compound; symmetry; functional; calculated Eg [eV]; lab value
CsBaBiO4; I4mm; r²SCANh; 2.40; -
Ra2AcBiO6; R-3; r2SCAN; 2.59; -
BaCuSb; P6_3/mmc; PBEsol; 0.00; -
Tl4BrCl3; Im-3m; r²SCAN+rVV10; 2.24; -
Nb2WB2; Cmmm; r2SCAN; 0.00; -
Hg2GeSe4; I-4; GW (G0W0 from r²SCAN); 1.35; band gap = 1.17 eV (powder, UV-vis diffuse reflectance)
KCl9; Cmmm; r2SCAN; 2.02; -
Rb7Br9; Pccm; HSE06; 3.26; -
CsVN2; C2/c; HSE06; 1.83; -
CsZnAs; P63/mmc; HSE06; 1.13; -
Cs2BaSnF6; R3; DD-r²SCANH with spin-orbit coupling; 7.36; -
MgBeS2; P3m1; r²SCANh; 3.97; -
BiScO3; Pnma; r²SCANh; 4.08; -
BaCaHf2O6; Pmc2_1; HSE06; 5.66; -
titanite-type CaAlTaO5; -; HSE06; 5.61; -
Ba2ThHfO6; Fm-3m; r2SCAN; 4.48; -